Computed values

crystal & space group & case & functional & calculated band gap Eg [eV] & experiment \\
\hline
NiCuAl2 & P4/mmm, #123 & - & r²SCAN & 0.00 & - \\
YAl3N4 & I-42m & on the lattice of YGa3N4 & HSE06 & 3.63 & - \\
Na3AsS4 & Pmn2_1, #31 & keeping the Ag3AsS4 lattice & r2SCANh+SOC & 2.89 & - \\
Y3Mg2Al & P4/mmm & on the lattice of Y3Ag2Al & WC & 0.00 & - \\
Sr3ZnMg3Si2 & P-62m, #189 & - & HSE06 & 0.00 & - \\
Ca5Mg & P4/mmm, #123 & - & rev-vdW-DF2 & 0.00 & - \\
CaPd3Au2 & Cmmm, #65 & - & optB86b-vdW & 0.00 & - \\
Nb2W2CN3 & P3m1, #156 & - & PBEsol+DMFT & 0.00 & - \\
RbHI2 & C2/c, #15 & - & HSE06 & 4.77 & - \\
Ca3MoO6 & R-3 & - & PBEsol & 2.67 & - \\
TiGe & Pnma, #62 & - & LDA & 0.00 & - \\
BaCu2Bi2 & P4/nmm & - & LDA (VWN) & 0.00 & - \\
ZnIn2Se4 & P-42m, #111 & under biaxial strain of +2% in the (001) plane & evGW0@PBEsol & 1.69 & unstrained ZnIn2Se4 (defect chalcopyrite, I-4): band gap 1.82 eV (298 K) \\
ordered Sc0.5In0.5N & Cmmm, #65 & - & r²SCAN & 1.54 & - \\
LaYV2O8 & I-4, #82 & under biaxial strain of -3% in the (100) plane & HISS & 5.02 & - \\
Ba2SrMg & F-43m & - & HSE06 & 0.00 & - \\
Sr2IrRuFe2Ge4 & C222, #21 & - & LDA & 0.00 & - \\
cotunnite HfO2 & Pnma, #62 & under biaxial strain of -1.2% in the (001) plane & RS-DDH & 5.12 & HfO2 (phase not stated): band gap 6.0 eV (gate dielectric) \\
V2Os & P-3m1, #164 & - & HISS+SOC & 0.00 & - \\
Cs4TlI4Cl & I4, #79 & - & HISS+SOC & 4.39 & - \\
CsSrTlCl6 & P312, #149 & - & HSE06 & 3.85 & - \\
BaS3 & Cmcm & on the lattice of BaSe3 & HSE06 & 2.19 & BaS3 (P-421m): band gap 2.6 eV (film, 295 K, optical transmission) \\
Mg3CuGa3Ge2 & P-62m & - & r2SCAN+SOC & 0.00 & - \\
In3Al2N5 & Imm2 & - & GW (G0W0 from r2SCAN) & 1.73 & Al0.40In0.60N (alloy, P63mc): optical gap 2.3 eV (film, 298 K, apparent gap, high residual carrier concentration, optical transmittance) \\